Task: estimate the LDA result for a (100)-oriented surface of HfZrN in Pmn2_1, orthorhombic (4.9 Å slab) (remark: doubtful: it includes the strain energy of another functional's geometry).
Answer: surface energy 2.7 J m⁻²

Q: What does PBE+D3(BJ) give for a sheet of ZrSnS4 in P2/m (1 layer)?
A: The electron affinity χ is 6.2 eV.

Task: estimate the HSE06 result for ordered W0.5Mo0.5S2 in P-6m2, hexagonal.
Answer: computed maximum gap around the Fermi energy 1.401 eV and computed electronic gap between occupied and empty levels 1.401 eV
Experimentally, W0.5Mo0.5S2 (alloy, P63/mmc) has a band gap of 1.4 eV (photoluminescence at ambient conditions).

Q: What does LDA give for Ge4Si3C in P3m1?
A: The density of states within about 0.4 eV of the Fermi energy is 0.101 states/eV per atom.

Task: estimate the rVV10 result for a neutral vacant sulfur site in ordered MoS0.5Se1.5 in P3m1, trigonal (24-atom supercell, referenced to the pure elements) (remark: doubtful: it includes the strain energy of another functional's geometry).
Answer: defect formation energy 3.1 eV

Q: What does revPBE give for a (11-20)-oriented surface of Y2CH2 in P-3m1, trigonal (3.6 Å slab)?
A: The electron affinity χ is 1.5 eV.

Task: estimate the PBE result for a (100)-oriented surface of Ag2Na2OTe in Cmm2, orthorhombic (12.2 Å slab).
Answer: mean distance to the closest neighbouring atom 2.226 Å, z_max − z_min of the slab's atomic positions 8.584 Å and minimum atomic pair distance r_min 2.070 Å

Task: estimate the MACE-MPA-0 (machine-learned potential) result for ordered Hf0.25Zr0.75Al3 in Amm2, orthorhombic.
Answer: ΔH_mix relative to ZrAl3 (I4/mmm) and HfAl3 (I4/mmm) -0.020 meV atom⁻¹

Q: What does r²SCAN give for Au2CuSn3 in P-3m1, trigonal (remark: doubtful: it includes the strain energy of another functional's geometry)?
A: The heat of formation is -0.1 eV/atom.

Task: estimate the r²SCAN+D3(BJ)-ATM result for SnGe4Si in P3m1, trigonal.
Answer: computed E_gap 0.0 eV

Q: What does PBEsol give for a neutral Pt vacancy in SnPtS2Te2 in Cm (24-atom cell) (remark: doubtful)?
A: The net magnetic moment of the simulation cell (spin only) is 0.291 μ_B and the max. atomic spin moment m_s is 0.066 μ_B.

Task: estimate the PBEsol result for AuCuBi in P4/nmm, tetragonal.
Answer: unit-cell parameter a 4.212 Å, c lattice constant 6.623 Å, crystallographic density D_x 13.27 g/cm³, mean distance to the closest neighbouring atom 2.709 Å and minimum atomic pair distance r_min 2.677 Å

Q: What does SevenNet-l3i5 (machine-learned potential) give for a sheet of tantalum disulphide (TaS2) in R-3m, rhombohedral (1-layer) (remark: doubtful: it includes the strain energy of another functional's geometry)?
A: The heat of formation is -1.0 eV/atom.

Q: What does PET-MAD-S 1.6+D3(BJ) (machine-learned potential) give for a sheet of BiIn2SbTe6 in Cm (1 layer)?
A: The heat of formation is -0.2 eV/atom.

Q: What does PBE give for carbon (C) in Fd-3m, cubic?
A: The unit-cell parameter a is 3.568 Å, the crystallographic density D_x is 3.512 g/cm³, the mean distance to the closest neighbouring atom is 1.545 Å and the avg. distance from C to its 4 NNs is 1.545 Å.
Experiment gives C (Fd-3m) a = 3.567 Å (diamond) and a density of 3.52 g/cm³ (diamond, 300 K).

Task: estimate the RPBE result for a (100)-oriented surface of TiTaGeSi3 in C2, monoclinic (6.4 Å slab) (remark: doubtful: it includes the strain energy of another functional's geometry).
Answer: surface energy 1.7 J m⁻²

Task: estimate the WC result for AISe (AgInSe2) in P4/nmm, tetragonal.
Answer: density of states within about 0.2 eV of the Fermi energy 0.287 states/eV per atom

Task: estimate the HSE06@PBE result for a sheet of GaSe in P-6m2 (4 layers).
Answer: ionisation energy 5.5 eV
Experimentally, GaSe (P-6m2) has an ionisation energy of 5.4 eV (ultraviolet photoemission in ultrahigh vacuum).

Task: estimate the PBEsol result for a substitutional aluminum impurity at the silicon site (site 1 of 11) in Ge3Si11 in R3m, rhombohedral (1/33 substitution).
Answer: unit-cell parameter a 3.894 Å, c lattice constant 66.54 Å, ⟨d⟩ from the doped site to its 4 NNs 2.430 Å and atomic volume change ΔΩ/Ω_0 0.627 %

Q: What does PBEsol give for the (110) surface of SiO2 in C2221 (12.9 Å film)?
A: The electron affinity χ is 4.4 eV.
Experiment gives SiO2 (amorphous) an electron affinity of 0.9 eV (298 K).

Task: estimate the PBE result for the (10-10) surface of TaSiC2 in P63mc (11.1 Å film).
Answer: workfunction 4.7 eV

Task: estimate the PBEsol result for rammelsbergite (NiAs2) in Pnnm.
Answer: unit-cell parameter a 4.726 Å, lattice parameter b 5.761 Å and c lattice constant 3.538 Å
Experimentally, NiAs2 (Pnnm) has a = 4.79 Å (oP6, on the paper's own axes).

Q: What does PBE give for a neutral vacant aluminum site in Hf2CuAl3 in R-3m, rhombohedral (24-atom supercell, referenced to the pure elements)?
A: The defect formation energy is 2.6 eV.

Q: What does r²SCAN+D3(BJ)-ATM give for a sheet of Sn3Se2S4 in P-1, triclinic (2 layers thick)?
A: The electron affinity χ is 5.2 eV.